Computed values

Compound  Space group  System  experimental value  Theory  Remark  Cell volume per atom [A^3/atom]
tetragonal AgCl6CsInK  P4/nmm  -  -  PET-OMat-S (machine-learned potential)  -  30.5
tetragonal CoFe2Ni  P4mm  +4.5% uniaxial strain along [110]  -  MEAM (force field)  -  11.8
tetragonal ScNbO4 (scandium niobate)  P-4m2  at 6 GPa  -  DFT-PBE  -  10.5
orthorhombic N2OTi2  Cmc2_1  -1.5% uniaxial strain along [100]  -  vdW-DF  -  16.9
Co8GeN  P-42m  -  -  PET-OMat-S (machine-learned potential)  -  12.1
cubic Pd (palladium)  Fm-3m  -  volume 14.75 Å³/atom (diffraction)  DFT-PBEsol  -  14.5
hexagonal MoS4W  P-6m2  -  -  rev-vdW-DF2  -  17.9
Mg2AsTe2  P63/mmc  at 3 GPa  -  DFT-PBEsol  -  23.2
cubic mercury telluride  -  -  volume 33.85 Å³/atom (diffraction)  PET-MAD-S 1.6+D3(BJ) (machine-learned potential)  -  34.9
B1 aluminum antimonide  -  -  AlSb (F-43m): volume 28.86 Å³/atom (diffraction)  DFT-PBE  -  23.8
cubic Au3Li  Pm-3m  -  volume 15.68 Å³/atom (diffraction)  DFT (LDA)  -  15.4
orthorhombic Pb2ScSbO6 (lead scandium antimonate)  Amm2  -  -  DFT (r2SCAN)  -  13.5
orthorhombic Ag2Mo5  Fmmm  -1.5% biaxial strain in the (001) plane  -  DFT (r2SCAN)  -  15.8
rhombohedral CoSi4V  R-3m  -  -  SevenNet-l3i5 (machine-learned potential)  -  13.8
high quartz (silica)  -  at 4 GPa  SiO2 (P6222) at ambient pressure: volume 13.23 Å³/atom (diffraction)  DFT (r2SCAN)  -  13.3
A-type gadolinium oxide  -  -  Gd2O3 (Ia-3): volume 15.80 Å³/atom (293 K, diffraction)  DFT-PBEsol  -  13.9
vacancy-ordered double perovskite cesium hexachlorostannate  Fm-3m  +0.8% uniaxial strain along [001]  unstrained Cs2SnCl6 (Fm-3m): volume 30.77 Å³/atom (diffraction)  DFT-PBEsol  -  30.9
KMnBi  P4/nmm  -  -  LAK  -  33.0
cubic Co3O4 (cobalt(II,III) oxide)  Fd-3m  -1.5% biaxial strain in the (111) plane  unstrained Co3O4 (Fd-3m): volume 9.37 Å³/atom (diffraction)  SevenNet-l3i5 (machine-learned potential)  not the ground state  9.6
orthorhombic GeSeSnTe  Pmm2  +1.5% biaxial strain in the (001) plane  -  DFT-PBE  -  29.9
rhombohedral MgZrO3 (magnesium zirconate)  R-3  at 3 GPa  -  DFT-PBEsol  -  11.3
orthorhombic CaO4Zn3  Amm2  +1% biaxial strain in the (010) plane  -  DFT (r2SCAN)  -  13.8
ZrSn2SiO8  P3m1  -  -  rigid-ion Morse (force field)  -  26.5
HfZr2CN2  Imm2  -  -  PET-OMat-S (machine-learned potential)  -  12.3